Computed values

Au₂Te₂Se, two-dimensional crystal; PBE (remark: doubtful); density of electronic states g(E) within roughly 0.2 eV on either side of the Fermi level 0.575 states/eV per atom
orthorhombic intermetallic MgHfFe₂Pt₂ [Imm2, #44], (001) in-plane biaxial strain of -1%; PBE; a 4.781 Å; unit-cell parameter b 5.325 Å; unit-cell parameter c 7.349 Å; density 12.51 g cm⁻³; average nearest-neighbour interatomic distance 2.605 Å; minimum first-shell distance around Pt 2.561 Å
trigonal lithium calcium chromium fluoride (LiCaCrF₆) [P3̄1c, #163]; HSE06; net spin moment 0.33 μB per atom
ScTlSe2 [R-3m], -1.2% uniaxial strain along [0001]; PET-OMat-S (machine-learned potential); cell volume per atom 26.4 Å³/atom
Cr₄S₃OBr₄, two-dimensional crystal, +1% in-plane biaxial strain; PBEsol; average nearest-neighbour interatomic distance 2.292 Å; distance between the outermost atomic planes 5.560 Å; minimum first-shell distance around O 2.064 Å; longest center-to-vertex distance in the O coordination polyhedron 2.176 Å
rhombohedral LaFeO₃, pressurized to 4 GPa; PBE (remark: doubtful); electron effective mass m* 1.69 m₀
alpha-Ti, [0001]–[11̄00] shear strain: +5.4%; PBE; calculated Eg 0.00 eV [expt.: unstrained Ti (P63/mmc): band gap = 0 eV (a metal, no gap)]
TaMoO4 [P-421m]; PET-OMat-S (machine-learned potential) (remark: doubtful: it relaxed to a cell whose proportions differ from the given one's by over 8%); lowest Γ-point phonon frequency excluding acoustic modes (imaginary reported as negative) 126.1 cm^-1
wurtzite MgO [P63mc]; PBEsol; G_VRH 41.01 GPa; Young's modulus (Voigt–Reuss–Hill average) 109.8 GPa; elastic tensor component C11 195.5 GPa; elastic tensor component C12 104.5 GPa; elastic tensor component C13 100.2 GPa [expt.: MgO (Fm-3m): shear modulus = 132 GPa (ceramic, 298 K, extrapolated to zero porosity); MgO (cubic, Fm-3m): Young's modulus = 320 GPa]
fluorite-type PtAl2 [Fm-3m]; SCAN (remark: doubtful: it includes the strain energy of another functional's geometry); formation energy from the elements -1.17 eV per atom [expt.: formation enthalpy = -252 kJ/mol (quoted from the de Boer and Pretorius compilations)]
rhombohedral gallium aluminum antimonide (Ga₃Al₂Sb₅) [R3m, #160]; PBE+rVV10L; cell volume per atom 29.7 Å³/atom
ferroelectric LiNbO3 [R3c]; PBEsol; total energy with respect to the C2/c structure -42.00 meV/atom